crystal & space group & system & method & calculated band gap [eV] & measured \\
\hline
FLi & - & - & HSE06@PBE & 11.44 & band gap = 13.6 eV (direct) \\
FNa2 & #164 & - & DFT (r2SCAN) & 0.00 & - \\
AsCaRb & #129 & - & hybrid DFT (HSE06) & 2.13 & - \\
Al2PAs & P3m1 & - & DFT (PBE) & 1.70 & - \\
rock-salt CaSe & Fm-3m & - & HSE06@PBE & 3.07 & band gap = 3.85 eV (NaCl structure, 2 K, indirect, X-Gamma) \\
CaMg2Bi2 & P-3m1 & - & GW (G0W0@LDA) & 1.06 & - \\
GaN3Sc2 & #139 & keeping the Sc2AlN3 lattice & DFT (PBEsol) & 0.25 & - \\
Mg3Sb2 & #164 & +3% isotropic strain within the (0001) plane & DFT (r2SCAN) & 0.27 & unstrained Mg3Sb2 (P-3m1): band gap = 0.8 eV \\
AgO2Sc & #194 & keeping the AgGaO2 lattice & DFT (LDA) & 1.89 & unstrained AgO2Sc (R-3m): optical gap = 3.8 eV (powder, diffuse reflectance) \\
AsB2Bi & #115 & keeping the B2AsSb lattice & PBE+D3(BJ) & 0.42 & - \\
TeZn & - & under uniaxial strain of +3% in the [111] direction, other dimensions fixed & hybrid DFT (HSE06) & 2.05 & unstrained TeZn (cubic, F-43m): band gap = 2.2 eV (298 K) \\
CaMg4Sb4Sr & #12 & - & WC & 0.81 & - \\